DFT results

LDA predicts that the (110) surface of BaAu2Si [I4_1/amd, tetragonal] (3.8 Å film) (remark: doubtful: the gap is so narrow that the bands may be crossed or inverted) has a calculated minimum direct energy gap of 0.322 eV.
HSE12 gives a slab model of the (100) surface of CaAl2Te4 (about 12 Å thick (on the ordered crystal's own axes), with Se for the outermost Te) a calculated minimum direct energy gap of 2.853 eV.
r2SCAN+D3(BJ) predicts that the (010) surface of YNbN2O [Pmc2_1, orthorhombic] (18.5 Å film) has a calculated minimum direct energy gap of 2.597 eV.
PBEsol predicts that BaHOBr [Pnma, orthorhombic] has a calculated minimum direct energy gap of 4.306 eV.
HSE06 predicts that the (100) surface of TlSe-type In0.5Ga0.5Te [I4/mcm, tetragonal] (16.5 Å film) has a calculated minimum direct energy gap of 0.532 eV.
HSE06 gives the (010) surface of InAlTe3 [P2_1/c, monoclinic] (16.2 Å film) (remark: doubtful: the cells may differ in a second way, such as a distortion that only some of them made, so their differences needn't come from the stated change) a calculated minimum direct energy gap of 1.574 eV.
HISS gives a 2D form of ordered MoS1.2Se0.8 [Cm, monoclinic] (2 layers) a calculated minimum direct energy gap of 2.018 eV.
r2SCAN predicts that a 2D form of CdCl2 [R-3m, rhombohedral] (1 layer) has a calculated minimum direct energy gap of 4.676 eV. In the lab, bulk CdCl2 (R-3m) shows a band gap of 6.4 eV (single crystal, near-normal-incidence reflectance).